1. tolbachite (CuCl2): r²SCAN+rVV10 highest spin moment of any atom 0.552 μ_B [measured: ordered moment 0.5 μB (for Cu, at 2 K, by neutron diffraction, on a powder)]
2. Mn2GeO4 [P2_12_12_1]: PBE+U highest spin moment of any atom 4.630 μ_B
3. CuSeO4 [Cmcm]: DFT-PBE highest spin moment of any atom 0.637 μ_B [measured: CuSeO4 (Pnma): ordered moment 0.9 μB (for Cu, 7.2 K)]
4. Ta3VSe8 [P3m1]: HSEsol highest spin moment of any atom 1.243 μ_B
5. CaMnO3 [I4/mcm]: DFT-PBE highest spin moment of any atom 2.485 μ_B [measured: CaMnO3 (perovskite, Pnma): ordered moment 2.7 μB (for Mn, 97% of Mn as Mn4+)]
6. CuVAsO6 [Cc]: r²SCAN+rVV10 highest spin moment of any atom 0.711 μ_B
7. AuCoPO4 [Cmcm]: PBE+U highest spin moment of any atom 2.760 μ_B
8. MnZnSe2 [P3m1], biaxial ε∥ = -0.8%, (11-20) plane: AM05 highest spin moment of any atom 4.638 μ_B, elastic strain energy 0.796 meV/atom, ⟨σ∥⟩ (tension positive) -0.638 GPa
9. ordered Rb0.5K0.5CoO2 [P-1]: PBE+U highest spin moment of any atom 2.870 μ_B
10. TiVO3 [R3c]: DFT-PBE highest spin moment of any atom 1.810 μ_B
11. CoNi2TeO6 [R3], biaxial ε∥ = +1.5%, (0001) plane: DFT-PBE highest spin moment of any atom 2.498 μ_B, elastic strain energy 3.899 meV/atom, ⟨σ∥⟩ (tension positive) 4.049 GPa
12. LiFeS2O8 [C2/m], biaxial ε∥ = -1.5%, (100) plane: DFT-PBEsol highest spin moment of any atom 3.797 μ_B, elastic strain energy 1.869 meV/atom, ⟨σ∥⟩ (tension positive) -1.689 GPa [measured: unstrained LiFeS2O8 (P21/c): ordered moment 4.33 μB (for Fe, 1.85 K, neutron powder diffraction)]
13. Li7Mn4CoO12 [C2], biaxial ε∥ = -1%, (001) plane: PBE0 (remark: not the ground state) highest spin moment of any atom 3.684 μ_B
14. Au2FeVF7 [Imma]: DFT (r2SCAN) highest spin moment of any atom 3.830 μ_B
15. Ta2V2Rh3Pd9 [P-6m2]: DFT-PBE highest spin moment of any atom 0.870 μ_B
16. MnGaBO4 [Ccc2]: DFT (r2SCAN) highest spin moment of any atom 4.580 μ_B